compound & symmetry & system & method & result & expt. \\
\hline
monoclinic intermetallic La₂Ir₂In & C2/c, No. 15 & - & DFT (r2SCAN) & field gradient Vzz (Ir) 28.0 ×10²¹ V/m²; field gradient's asymmetry (Ir) 0.69 & - \\
hexagonal lanthanum gold germanide (LaAuGe) & P-6m2, No. 187 & Mössbauer signal from 197Au nuclei & DFT (r2SCAN) & quadrupole splitting (Au) 4.27 mm/s; field gradient Vzz (Au) 40.3 ×10²¹ V/m²; field gradient's asymmetry (Au) 0.00 & - \\
normal spinel Fe₂ZnO₄ & - & - & AM05 & volume 9.4 Å³ per atom & volume = 10.74 Å³/atom (diffraction) \\
tetragonal intermetallic NiRhIrPt & P4mm, No. 99 & - & DFT (r2SCAN) & field gradient Vzz (Ir) 2.93 ×10²¹ V/m²; field gradient's asymmetry (Ir) 0.00; quadrupole coupling size (Ir) 57.8 MHz; highest NQR line (Ir) 28.9 MHz; field gradient Vzz (Pt) 5.26 ×10²¹ V/m²; field gradient's asymmetry (Pt) 0.00 & - \\